Simulation summary

According to HSE06@PBE, LiNbO$_2$ (lithium niobite) (P6$_3$/mmc, #194) (+1% biaxial strain in the (0001) plane, other dimensions held) has a theoretical energy gap of 2.31 eV.
At the HSE06 level, GeSi$_5$ (Amm2, #38) shows a theoretical energy gap of 0.96 eV.
At the AM05 level, GaLi$_2$O$_4$Rh (P$\bar{3}$m1, #164) shows a theoretical energy gap of 0.46 eV.
According to GW (G₀W₀@LDA), rocksalt lead selenide (+2% biaxial strain in the (001) plane, other dimensions held) has a theoretical energy gap of 0.60 eV. Measurements on unstrained PbSe (Fm-3m) find a band gap of 0.27 eV (powder, diffuse reflectance).
At the LDA level, CoFeNi (P2/m, #10) shows a theoretical energy gap of 0.00 eV.
At the r2SCAN+rVV10 level, Mo$_3$NbS$_8$ (Pmm2, #25) shows a theoretical energy gap of 0.00 eV.
At the PBEsol level, trigonal Pb2Zn2SeSTe2 (P3m1) shows a theoretical energy gap of 0.52 eV.
At the PBEsol level, S$_3$Sb$_4$Te$_3$ (Immm, #71) (at 8 GPa) shows a theoretical energy gap of 0.00 eV.
According to PBEsol, GeLi$_2$PbSe$_4$ (I$\bar{4}$, #82) has a theoretical energy gap of 0.66 eV.
According to r2SCAN, a sheet of V2O5 (+3% uniaxial strain along a shortest lattice vector, other dimensions held) has a theoretical energy gap of 2.42 eV.
At the BLYP level, Sc$_7$V (P$\bar{6}$m2, #187) shows a theoretical energy gap of 0.00 eV.
At the GW (G₀W₀@PBEsol) level, rhombohedral potassium niobate (R3m, #160) (-1% biaxial strain in the (0001) plane) shows a theoretical energy gap of 4.04 eV.
According to PBE+D3(BJ), MoSSe (P3m1, #156) (-3% biaxial strain in the (0001) plane) has a theoretical energy gap of 0.56 eV. Experimentally, MoSSe (P3m1) has a band gap of 1.96 eV (film, 1 layer, 13 K, scanning tunnelling spectroscopy).
According to LDA, C$_4$CaZr (P$\bar{1}$, #2) (+1.2% biaxial strain in the (001) plane) has a theoretical energy gap of 0.00 eV.
According to r2SCAN+rVV10, CoPSe$_3$ (R$\bar{3}$, #148) (at 4 GPa) has a theoretical energy gap of 0.00 eV.
At the PBEsol level, Cd$_2$SeTe$_4$Zn$_3$ (R3m, #160) (-2.4% uniaxial strain along [1-100]) shows a theoretical energy gap of 0.41 eV.
According to HSE06@PBE, wurtzite silicon carbide (-3% uniaxial strain along [1-100], other dimensions held) has a theoretical energy gap of 2.92 eV. In experiments on unstrained SiC (2H, P63mc), the band gap is 3.3 eV (298 K, indirect, approximate).
At the rev-vdW-DF2 level, GeO$_4$Sn$_3$ (C2/m, #12) (+1.5% uniaxial strain along [001]) shows a theoretical energy gap of 0.39 eV.
According to optB88-vdW, Al$_3$As$_5$Ga$_3$N (Pmm2, #25) (-0.8% biaxial strain in the (001) plane) has a theoretical energy gap of 0.47 eV.
According to mBJ, O$_6$ScSr$_2$Ta (Amm2, #38) (+1.8% shear strain between [001] and [100]) (remark: doubtful: the cell may not be fully relaxed) has a theoretical energy gap of 2.64 eV.
According to r2SCAN, CsRbZrF6 (P-3m1) (+1.5% uniaxial strain along [1-100], other dimensions held) has a theoretical energy gap of 7.55 eV.
According to HSEsol, GeO$_3$Sn (Amm2, #38) (at 5 GPa) has a theoretical energy gap of 2.69 eV.
According to r2SCAN, MnBi (manganese bismuth) (P6$_3$/mmc, #194) (no spin) has a theoretical energy gap of 0.00 eV. Experimentally, MnBi (low-temperature phase, NiAs type, P63/mmc) has a band gap of 0 eV (metallic, no gap).
According to GFN1-xTB (tight binding), Mo$_3$S$_8$W (P$\bar{6}$m2, #187) (-0.8% biaxial strain in the (0001) plane) (remark: doubtful: it relaxed to a cell whose proportions differ from the given one's by over 8%) has a theoretical energy gap of 0.83 eV.